DFT results

Within an optimally tuned hybrid with spin-orbit coupling, perovskite YGaO3 (Pnma) is found to have a calculated energy gap of 6.55 eV.

A (121̄) slab of MnPd (P2₁/c) was studied in r²SCAN, where its surface formation energy equals 1.49 J/m^2.

DyCo₄B (P6/mmm) was studied in r²SCAN (remark: 4f moments left out; the magnetic order is undecided), where its max. atomic moment equals 1.97 Bohr magnetons, its Js equals 0.77 T, its absolute value of the spin polarization at EF equals 51 % and its magnetic energy difference ΔE = E_other − EFM (lowest-energy other order) equals 1 meV per magnetic atom. Experimentally, it has a saturation moment per atom of 1.03 μB (CeCo4B type, 4.2 K).

Within r2SCAN+U, NiFe₄W₃O₁₆ (C2) is found to have a B0 of 178 GPa.

The (10-10) surface of NiAs-type MgTe (P63/mmc) was studied in r2SCAN+rVV10, where its surface formation energy equals 0.61 J/m^2.

Within revTPSS, MnNi₆Be₃Si₂ (P4/nmm) is found to have a formation enthalpy of -0.49 eV atom⁻¹.

Within derived from the RPA on the spins' coupling (on r2SCAN+U's orbitals), LiV₄OF₁₅ (Amm2) is found to have a RPA energy of the ferromagnetic state relative to the most stable antiparallel order of 48 meV per magnetic atom.

Within r2SCAN+DMFT at 600 K with a fixed double counting, PdAs₄ (P2₁/c) is found to have a magnetic-ion contribution to the states at the poorer edge of the DMFT gap (0 if there is no gap or a wide band sets it) of 0.00 %.

Within r²SCAN, a (001) slab of MnCo₂B (Immm) is found to have a surface formation energy of 1.91 J/m^2.

Zr₃Be₃Si₂B (Cmcm) was studied in r²SCAN, where its V/N equals 13.6 Å³ per atom.

Within r²SCAN, SrCaAlNbO₆ (R3) is found to have a crystal density of 4.97 g cm⁻³, a formation energy with respect to competing phases of 17 meV atom⁻¹ and a cohesive energy per atom of 6.37 eV atom⁻¹.

Within r²SCAN, Hf₇Si (Pnma) is found to have a formation enthalpy of -0.15 eV atom⁻¹.

Within HSE06+D3, RuPoBr6 (P-1) (remark: the magnetic order is undecided) is found to have a max. atomic moment of 0.75 Bohr magnetons and a Js of 0.00 T.

Within r2SCAN+U, W₅O₁₂ (P2₁3) is found to have a formation energy with respect to competing phases of 85 meV atom⁻¹.

La₃Ag₃Al₂ (P2₁/m) was studied in r²SCAN, where its magnetic moment per atom equals 0.00 μB per atom.

Within r2SCAN+U+rVV10, Fe2O3 (Pna21) is found to have a calculated minimum vertical gap between the valence and conduction bands of 2.25 eV. Measurements on Fe2O3 (Pna21) find a band gap of 2.1 eV (film, Tauc plot).

Within r2SCAN+rVV10, MnS₂ (Fd3̄m) (remark: the magnetic order is undecided) is found to have a max. atomic moment of 3.01 Bohr magnetons, a Js of 0.64 T, an absolute value of the spin polarization at EF of 38 % and a magnetic energy difference ΔE = E_other − EFM (lowest-energy other order) of 2 meV per magnetic atom. In the lab, MnS2 (Pa-3) shows an ordered moment of 5 μB (for Mn, 4.2 K).

Cu₂CdMn₃O₈ (P4₃32) was studied in HSE, where its calculated minimum vertical gap between the valence and conduction bands equals 1.17 eV.

LiIrZnH₆ (F4̄3m) was studied in r²SCAN, where its V/N equals 7.6 Å³ per atom.

Within r²SCAN, BeCN2 (Cmc21) is found to have a B0 of 201 GPa.

ZnTi₂GeS₆ (Cm) was studied in r²SCAN, where its magnetic moment per atom equals 0.00 μB per atom.

Within r2SCAN+U, Zn₂Ti₂O₅ (C2/m) is found to have a magnetic moment per atom of 0.00 μB per atom.

Within r²SCAN, ThZr3Pt4 (Pmma) is found to have a V/N of 20.5 Å³ per atom.

Ga2Mo4O9 (P-3c1) was studied in r2SCAN+U, where its max. atomic moment equals 1.73 Bohr magnetons, its Js equals 0.00 T and its magnetic energy difference ΔE = E_other − EFM (lowest-energy other order) equals -266 meV per magnetic atom.

Within GGA-PBEsol, Fe₃BeSi₂ (P3̄m1) is found to have a magnetic moment per atom of 0.00 μB per atom.

Within r2SCAN+rVV10, B₂O₃ (P1) is found to have a V/N of 15.9 Å³ per atom. When B2O3 (P3121) is measured, the volume is 9.05 Å³/atom (diffraction).

Within r2SCAN+rVV10, a (110) slab of Na₃In₃Sn₅ (P4̄3m) is found to have an E_vac − EF of 3.28 eV.

Within r²SCAN, Co3In (P4/nmm) is found to have a crystal density of 8.19 g cm⁻³, a formation energy with respect to competing phases of 44 meV atom⁻¹, a cohesive energy per atom of 4.10 eV atom⁻¹ and a DOS at EF of 0.65 per eV per atom.

Nb2MnCoSi2 (P-62m) was studied in r²SCAN, where its formation enthalpy equals -0.59 eV atom⁻¹.

Cr₄B (Cmcm) was studied in r²SCAN, where its V/N equals 11.0 Å³ per atom.

Th₃SbAs₃ (P4/nmm) was studied in r2SCAN+rVV10, where its crystal density equals 9.20 g cm⁻³, its formation energy with respect to competing phases equals 39 meV atom⁻¹, its cohesive energy per atom equals 5.82 eV atom⁻¹ and its DOS at EF equals 0.44 per eV per atom.

Within r²SCAN, Sr2Nb2O5 (P21) is found to have a V/N of 15.4 Å³ per atom.